Crystal, Symmetry, Case, Functional, Result, measured
calcium magnesium dioxide, No. 59, -, PBEsol+U, calculated lowest direct bandgap 4.207 eV, -
Bi1 Sb1 Sc2 Se6, No. 8, "[001], [010] shear strain component = +1.5%", HSE06+D3, calculated lowest direct bandgap 1.475 eV; strain energy per atom 0.580 meV atom⁻¹; shear stress component 0.473 GPa, -
Mg1 Mo1 N2, No. 194, "[11-20], [0001] shear strain component = +1.5%", HSE06, calculated lowest direct bandgap 2.454 eV; median optical transition energy 6.259 eV; strain energy per atom 1.251 meV atom⁻¹; shear stress component 2.805 GPa, -
Ag4 In4 S3 Se5, No. 1, "+2% (001) biaxial strain, out-of-plane dimension fixed", HSE06, calculated lowest direct bandgap 1.291 eV; strain energy per atom 7.088 meV atom⁻¹; mean in-plane stress (negative in compression) 2.059 GPa, -
GeC, P3m1, at 6 GPa, LDA, calculated lowest direct bandgap 3.566 eV, -
Sr3CaO12, C2, +5.4% shear strain between [010] and [001], vdW-DF2, calculated lowest direct bandgap 2.397 eV, -
C1 Cl6 Ga4 O1, No. 160, under 1 GPa, DD-r²SCANH+SOC, calculated lowest direct bandgap 4.756 eV, -
Si4 Sn1, No. 119, +1% equibiaxial strain in (001), r2SCAN, calculated lowest direct bandgap 0.350 eV, -
B-ditantalum pentoxide, No. 15, "ε_[100] = -1.5%, uniaxial", HSE06, "calculated lowest direct bandgap 4.963 eV; strain energy per atom 2.537 meV atom⁻¹; σ (uniaxial, tension positive) -4.286 GPa", "unstrained Ta2O5 (Amm2): band gap = 4.0 eV (powder, diffuse reflectance)"
HfRe2S3Se2Te, Cm, -0.8% biaxial strain in the (001) plane, HSE06, calculated lowest direct bandgap 1.480 eV, -
C2N2O6S2, C2/c, at 3 GPa, LDA, calculated lowest direct bandgap 3.648 eV, -
Ag3 Cu1 Te8 Y4, No. 81, -, HSE06, calculated lowest direct bandgap 2.520 eV, -
C14H16Cl2N2O6, No. 2, -2.4% equibiaxial strain in (100), DD-r²SCANH, calculated lowest direct bandgap 4.119 eV, -
C3 Ga1 Ge2 N1 Si1, No. 6, -, HSE06, calculated lowest direct bandgap 3.973 eV; m_h* (harmonic average over directions) 0.535 m_e, -
Cd1 Se4 Te2 Zn5, No. 157, -, HSE06, calculated lowest direct bandgap 1.873 eV, -
BeCu2GeS4, I-4, -, LDA, calculated lowest direct bandgap 1.119 eV, -
Pb4 Po3 Te1, No. 221, -, HISS, calculated lowest direct bandgap 0.733 eV; Voigt–Reuss–Hill shear modulus 26.69 GPa; Hill-averaged Young's modulus 66.21 GPa; elastic stiffness coefficient c11 116.0 GPa; elastic stiffness coefficient c12 5.81 GPa; elastic stiffness coefficient c44 15.66 GPa, -
Br3 In1 K1, No. 148, -, LDA, calculated lowest direct bandgap 1.699 eV, -
vacancy-ordered double perovskite Rb2SnCl6, Fm-3m, -, HSE03, calculated lowest direct bandgap 3.611 eV, "optical gap = 4.42 eV (powder, diffuse reflectance)"
CSe2, Cmce, at 4.5 GPa, DD-r²SCANH, calculated lowest direct bandgap 2.126 eV, -
In3 S4 Se2 Y3, No. 1, -, PBE0, calculated lowest direct bandgap 2.186 eV, -
Se1 Sn2 Te1, -, "2D slab, +2.4% equibiaxial in-plane strain", HSE06, calculated lowest direct bandgap 1.131 eV; strain energy per atom 7.884 meV atom⁻¹; mean in-plane stress (σ_xx + σ_yy)/2 (negative in compression) 1.990 N/m, -
In2GaBAs4, I-42m, -, PBEsol0, calculated lowest direct bandgap 1.405 eV, -
C7H5Br2NO2, P-1, -3% uniaxial strain along [001], HSE06+D3(BJ), calculated lowest direct bandgap 3.841 eV; m_h* (harmonic average over directions) 2.904 m_e, -
Bi1 I6 Mg1 Tl1, No. 149, -, PBEsol, calculated lowest direct bandgap 2.514 eV, -
C24H18N6, No. 2, +1.2% equibiaxial strain in (010), SCC-DFTB+LJ (tight binding), calculated lowest direct bandgap 0.299 eV, -
Ge1 N8 Si2 Sn3, No. 8, under 10 GPa, evGW0@PBEsol, calculated lowest direct bandgap 2.411 eV, -
Mg3BN3, P4/mmm, -, GW (G0W0 from r²SCAN), calculated lowest direct bandgap 1.987 eV, -
Al1 Hf2 Nb1 O8, No. 119, -, r2SCAN, calculated lowest direct bandgap 2.919 eV, -
Bi2 Ca5 O2, No. 123, "+3.6% (001) biaxial strain, out-of-plane dimension fixed", PBEsol, calculated lowest direct bandgap 0.870 eV, -
Pb5SO8, P21/c, -2% biaxial strain in the (001) plane, HSE06, calculated lowest direct bandgap 3.359 eV, -
chalcopyrite copper aluminium disulphide, -, -1% equibiaxial strain in (110), mTASK, calculated lowest direct bandgap 2.865 eV, "unstrained CuAlS2 (chalcopyrite, I-42d): band gap = 3.49 eV (300 K, direct, electroreflectance)"